| Formula | Space group | Case | Theory | Remark | Result | observed |
|---|---|---|---|---|---|---|
| CoRh2O4 | Fd-3m | +2% biaxial strain in the (001) plane | PBEsol+U | - | calculated band gap 0.65 eV | - |
| trigonal InScN2 | P3m1 | under uniaxial strain of +2% in the [1-100] direction | rev-vdW-DF2 | doubtful | hole mass (harmonic mean over directions) 0.538 m_e | - |
| cubic cadmium(II) sulfide | F-43m | - | MACE-MPA-0+D3(BJ) (machine-learned potential) | - | volume 25.3 Å³ per atom | volume 24.81 Å³/atom (diffraction) |
| monoclinic Ga8P7Sb | Cm | - | DFT (PBE) | - | density 4.256 g/cm³; mean distance to the nearest neighbour 2.393 Å; lattice constant a 25.92 Å; lattice constant b 3.955 Å; lattice constant c 6.848 Å; β of the conventional cell 95.04 ° | - |
| trigonal Zn4GeSiO8 | P3m1 | - | DFT (PBE) | - | hole mass (harmonic mean over directions) 1.396 m_e | - |
| cubic Laves phase LuCo2 | Fd-3m | - | CHGNet 0.3.0 (machine-learned potential) | - | volume 14.5 Å³ per atom | volume 15.06 Å³/atom (diffraction) |
| GeSi2 | Imma | at 6 GPa | Tersoff (force field) | - | volume 19.7 Å³ per atom | - |
| orthorhombic Sn4Ge2HfSiO16 | Fmmm | [001], [010] shear strain component = +1.2% | DFT (PBE) | - | electron effective mass 0.22 electron masses | - |
| orthorhombic HfZr2TiO8 | Amm2 | - | HSEsol | - | calculated band gap 4.37 eV | - |
| trigonal InGaN2 | P3m1 | (11-20) in-plane biaxial strain of +3% | DFT (PBEsol) | - | energy relative to the unstrained cell 21.27 meV/atom; mean in-plane stress, positive in tension 8.486 GPa | - |
| cubic Ge5C3 | P-43m | - | DFT-LDA | without LO-TO splitting | highest zone-center phonon 626 cm⁻¹ | - |
| hexagonal-diamond germanium | - | (10-10) in-plane biaxial strain of -0.8% | optB86b-vdW | - | volume 23.6 Å³ per atom | unstrained Ge (Fd-3m): volume 22.63 Å³/atom (298 K, diffraction) |